First-principles data

When HfCoIr2Si4 in Pm (+1.5% biaxial strain in the (001) plane) is calculated with GGA-PBE, the DOS near EF (about ±0.2 eV) is 0.351 states/eV per atom.

When C15 ZrMo2 (ε_biax = -0.8% in the (001) plane) is calculated with PET-OMat-S (machine-learned potential), the cell volume per atom is 18.3 Å³/atom. As measured, unstrained ZrMo2 (Fd-3m) has a volume of 18.36 Å³/atom (diffraction).

We ran GGA-PBEsol on wurtzite MgO in P63mc (on the lattice of ZnO) and found that its Voigt–Reuss–Hill shear modulus is 49.02 GPa, its Hill Young's modulus EH is 130.0 GPa, its elastic constant C11 is 198.9 GPa, its elastic constant C12 is 102.4 GPa and its elastic constant C13 is 86.42 GPa. Experiment gives MgO (Fm-3m) a Young's modulus of 310 GPa (at room temperature, on a single crystal). Experiment gives unstrained MgO (periclase, Fm-3m) a shear modulus of 130.3 GPa (298 K, isotropic average).

We ran PET-OMat-S (machine-learned potential) on Ta5CrC6 in C2/m, no. 12 and found that its cell volume per atom is 10.9 Å³/atom.

When Ta2Si4C5Ge in P3m1, no. 156 is calculated with r2SCAN+rVV10, the cell volume per atom is 12.4 Å³/atom.

When Ag2CeAs2 in P-3m1, no. 164 (ε_biax = -1% in the (10-10) plane) is calculated with TASK, the computed VBM–CBM gap is 0.60 eV.

When Mo4Se3Te5 in Pm, no. 6 (under 2 GPa pressure) is calculated with r2SCAN+rVV10 (remark: doubtful: the average over energy may be far from the value at the Fermi level itself, and can even change the other way), the DOS near EF (about ±0.4 eV) is 0.293 states/eV per atom.

When AuCuCl2 in P3m1 is calculated with PET-OMat-S (machine-learned potential) (remark: without LO-TO splitting), the highest Γ-point phonon frequency is 288 cm⁻¹.